First-principles data

ScAgTeSe [P2/m] by r²SCAN => volume 24.5 Å³ per atom
ScCrB₄ [Cmmm] by r²SCAN => volume 8.9 Å³ per atom
InSnSb [P6₃mc] by PBEsol => volume 28.7 Å³ per atom
CoPd₂IrGe₈ [C2] by r²SCAN => volume 16.2 Å³ per atom
CuSO₄ [C2/c] by PBEsol => volume 13.0 Å³ per atom; vs expt.: CuSO4 (Pnma): volume = 11.30 Å³/atom (diffraction)
Sb₂AgTe₄ [P3m1] by LDA => volume 30.4 Å³ per atom
Sn3Si2 [R3m], +0.8% uniaxial strain along [11-20] by GFN1-xTB (tight binding) => volume 28.8 Å³ per atom
Ni2CoAl5 [Imm2] by r²SCAN => volume 12.6 Å³ per atom
Ca₂Pb [Pnma] by PBEsol (remark: doubtful: two programs disagree under PBEsol) => volume 31.0 Å³ per atom
Ti2Pt3 [Cmcm] by SOGGA => volume 15.1 Å³ per atom
CaAg₆Sb₂ [P4/mmm] by MACE-MPA-0 (machine-learned potential) => volume 22.2 Å³ per atom
NiTi [P31m], at p = 8 GPa by PBEsol => volume 12.5 Å³ per atom; vs expt.: NiTi (P21/m) at ambient pressure: volume = 13.73 Å³/atom (diffraction)